When Zn2HfSe4 [I-42m] is calculated with GW (G0W0@HSE06), the calculated energy band gap is 2.85 eV. We ran LDA on cubic RuNiPtGa [F-43m] (remark: doubtful: it includes the strain energy of another functional's geometry) and found that its enthalpy of formation is -0.06 eV atom⁻¹. When tetragonal YNb2Al4 [I4/mmm] is calculated with MACE-MPA-0 (machine-learned potential), the Hill shear modulus is 65.59 GPa, the VRH-averaged elastic modulus E is 164.8 GPa, the second-order elastic constant C11 is 171.3 GPa, the second-order elastic constant C12 is 77.86 GPa, the second-order elastic constant C13 is 70.15 GPa and the second-order elastic constant C33 is 245.3 GPa. We ran PBEsol on UIr2Ge2 [I4/mmm] (+3% biaxial strain in the (001) plane, other dimensions held) (remark: not the ground state) and found that its mean nearest-neighbor separation is 2.627 Å, its min. Ge–1NN distance is 2.477 Å and its maximum distance from Ge to its first-shell neighbors is 2.487 Å. When cubic Cu4Al [P213] (biaxially strained by +1% in the (001) plane) is calculated with EAM (force field), the cell volume per atom is 12.8 A^3/atom. When Nb6Mo5Al [Immm] is calculated with SOGGA11, the enthalpy of formation is -0.16 eV atom⁻¹. When orthorhombic Fe4Co3PtB4 [Amm2] is calculated with PBEsol, the density of states N(E) averaged over approximately EF ± 0.4 eV is 0.881 states/eV per atom, the spin polarization near the Fermi level is -30.56 % and the maximum site-projected spin moment is 1.902 Bohr magnetons. When unstrained TiSi2 (Fddd) is measured, the volume is 14.14 Å³/atom (diffraction). When hexagonal C40 TiSi2 ([1-100] axis strained uniaxially by +0.5%) is calculated with HSE06, the cell volume per atom is 13.9 A^3/atom. When monoclinic Ba2PbZr3O9 [C2] (biaxially strained by +3.6% in the (100) plane) is calculated with HSE06, the calculated energy band gap is 4.56 eV. When Y2AsSb [P3m1] (at 1.5 GPa) is calculated with PBEsol, the density of states N(E) averaged over approximately EF ± 0.2 eV is 0.185 states/eV per atom. As measured, unstrained Nb (Im-3m) has a volume of 17.98 Å³/atom (diffraction). When bcc Nb ([001] axis strained uniaxially by -3%) is calculated with LAK, the cell volume per atom is 18.8 A^3/atom. We ran SevenNet-0 (machine-learned potential) on hexagonal YAgPb [P63/mmc] (remark: doubtful: it relaxed to a cell whose proportions differ from the given one's by over 8%) and found that its cell volume per atom is 24.5 A^3/atom. We ran r2SCAN on orthorhombic La4PtNi2Pd [Pmm2] and found that its density of states N(E) averaged over approximately EF ± 0.2 eV is 0.780 states/eV per atom. When tetragonal Gd2MoO2 [I4/mmm] (+2% [001] uniaxial strain, lateral dimensions fixed) is calculated with PBEsol, the mean nearest-neighbor separation is 2.491 Å, the min. O–1NN distance is 2.253 Å and the maximum distance from O to its first-shell neighbors is 2.253 Å. We ran r2SCAN on Mg3SnSe2Te2 [R3m] (+2.4% biaxial strain in the (11-20) plane) and found that its lattice parameter c is 41.81 Å, its ρ_calc is 4.869 g/cc, its mean nearest-neighbor separation is 2.868 Å, its min. Te–1NN distance is 2.912 Å, its maximum distance from Te to its first-shell neighbors is 3.135 Å and its εzz (z normal to the (11-20) plane) is -1.775 %. We ran PBEsol on orthorhombic CaS2 [Pna21] and found that its effective mass of electrons is 0.66 m0. We ran vdW-DF3-opt1 on rhombohedral LiIrSi2O6 [R3] and found that its calculated energy band gap is 2.59 eV. When monoclinic Cd4HgS2Te3 [Cm] is calculated with MACE-MPA-0 (machine-learned potential), the cell volume per atom is 32.3 A^3/atom. When trigonal Sn3S4Te2 [P3m1] (at the lattice parameters of Mo3S4Te2) is calculated with SCAN+rVV10, the calculated energy band gap is 0.00 eV. When Nb3Ni2AgAl15 [Cm] is calculated with r2SCAN, the calculated energy band gap is 0.00 eV. When orthorhombic NbMoTe4 [Amm2] is calculated with rev-vdW-DF2, the density of states N(E) averaged over approximately EF ± 0.2 eV is 0.622 states/eV per atom. Experimentally, unstrained PbO (P4/nmm) has a smallest direct gap of 2.84 eV (300 K, optical absorption). When massicot (PbO) ([001] axis strained uniaxially by +0.8%) is calculated with LDA, the calculated minimum direct energy gap is 2.389 eV. We ran PBEsol on hexagonal MgCdCu3Ga [P63mc] and found that its cell volume per atom is 14.4 A^3/atom. When tetragonal Nb5Mo4Fe [P4/mmm] is calculated with PBEsol, the a is 3.173 Å, the lattice parameter c is 15.74 Å, the ρ_calc is 9.470 g/cc and the mean nearest-neighbor separation is 2.733 Å. When rhombohedral Zn2Fe3Ge [R-3m] (ferromagnetic alignment) is calculated with PBEsol, the density of states N(E) averaged over approximately EF ± 0.2 eV is 0.794 states/eV per atom, the spin polarization near the Fermi level is -56.53 % and the maximum site-projected spin moment is 1.968 Bohr magnetons. When rhombohedral BaSr2CaHf2Ti2O12 [R3m] is calculated with r2SCAN, the hole effective mass (harmonic mean over directions) is 1.355 m0. We ran N12 on cubic PtCuGaAl [F-43m] and found that its density of states N(E) averaged over approximately EF ± 0.2 eV is 0.227 states/eV per atom and its avg. Fermi velocity vF is 11.22 10⁵ m/s. We ran WC on tetragonal PbGe3 [P-4m2] (biaxially strained by -1% in the (110) plane) and found that its cell volume per atom is 26.7 A^3/atom. In the lab, C14H14N4O6 (P-1) at ambient pressure shows a volume of 8.87 Å³/atom (100 K, diffraction). When triclinic C14H14N4O6 [P-1] (P = 1 GPa) is calculated with rVV10, the cell volume per atom is 8.4 A^3/atom. When Ge4SeTe3 [Pm] (+0.8% uniaxial strain along [100]) is calculated with r2SCAN, the hole effective mass (harmonic mean over directions) is 0.117 m0. We ran HSE06+D3(BJ) on triclinic C18H12N4 [P-1] and found that its effective mass of electrons is 1.38 m0. When tetragonal CoIn6 [P4/mmm] ([100] axis strained uniaxially by +2%) is calculated with HSE06, the density of states N(E) averaged over approximately EF ± 0.2 eV is 0.478 states/eV per atom, the ΔE vs. the undeformed cell is 2.064 meV atom⁻¹ and the uniaxial stress (tension positive) is 1.268 GPa.